First-principles data

When SnSiO4 (C2221) is calculated with PBEsol, the ΔH_f is -2.05 eV atom⁻¹. We ran PBE on Ti18Fe5Sn4 (Pm) and found that its calculated k-mesh bandgap (can be wider than the actual bandgap, values under 0.1 eV given as 0) is 0.00 eV. When rhombohedral CsBrF₆ (R3̄, #148) (uniaxially strained by -2.25% along [0001]) is calculated with PBEsol, the lowest ω_opt(Γ) (< 0 if imaginary) is 37.96 1/cm, the average ε_∞ is 2.418, the polarization-averaged long-wavelength refractive index is 1.555 and the birefringence (n_e − n_o) is 0.029. When zinc blende MgS (uniaxially strained by +0.75% along [111]) is calculated with r2SCAN, the mean atomic volume is 22.8 Å^3/atom. Experiment gives unstrained MgS (Fm-3m) a volume of 17.61 Å³/atom (diffraction). When CdZnO2 (Pmc21) (+0.75% biaxial strain in the (010) plane) is calculated with PET-OMat-S (machine-learned potential), the mean atomic volume is 14.6 Å^3/atom. When tetragonal CsGeI₃ (P4/mbm, #127) is calculated with MACE-MPA-0 (machine-learned potential), the ΔH_f is -0.99 eV atom⁻¹. When cubic IrIn (Pm3̄m, #221) (biaxially strained by +1% in the (001) plane) is calculated with PBE, the lowest ω_opt(Γ) (< 0 if imaginary) is 147.9 1/cm. We ran PBEsol on monoclinic Bi₃SbSe₃Te₃ (Cm, #8) and found that its mean atomic volume is 30.2 Å^3/atom. When orthorhombic Ga₃PAs₂ (Imm2, #44) is calculated with WC, the calculated minimum vertical band gap is 0.829 eV. We ran PET-MAD-S 1.6 (machine-learned potential) on tetragonal Cs₂AgScCl₆ (P4/mmm, #123) and found that its ΔH_f is -2.05 eV atom⁻¹. We ran PET-OMAD-S+D3(BJ) (machine-learned potential) on tetragonal NaNbO3 (P4/mbm) (+0.5% biaxial strain in the (100) plane) and found that its elastic strain energy is 0.665 meV per atom and its average in-plane normal stress (+ tensile, − compressive) is 1.779 GPa. When monoclinic InB₅N₆ (Cm, #8) is calculated with PBEsol, the mean atomic volume is 7.8 Å^3/atom. When orthorhombic ordered In₀.₅Ga₀.₅Se₀.₅Te₀.₅ (Ima2, #46) (biaxially strained by +0.75% in the (001) plane) is calculated with PBE, the elastic strain energy is 0.413 meV per atom and the average in-plane normal stress (+ tensile, − compressive) is 0.345 GPa. We ran PBEsol on orthorhombic NbHg (Pmma, #51) (lattice fixed to that of NbRh) and found that its electronic DOS in a window of about ±0.2 eV centered on the Fermi energy is 0.737 states/eV per atom and its average electron speed at the Fermi level is 3.728 10⁵ m/s. We ran PW91+U on rhombohedral NiO (R3̄m, #166) and found that its magnetic moment is 0.00 μB/atom. When InGaAlAs3 (Imm2) (+1.5% biaxial strain in the (100) plane) is calculated with PBE, the elastic strain energy is 4.052 meV per atom and the average in-plane normal stress (+ tensile, − compressive) is 1.805 GPa.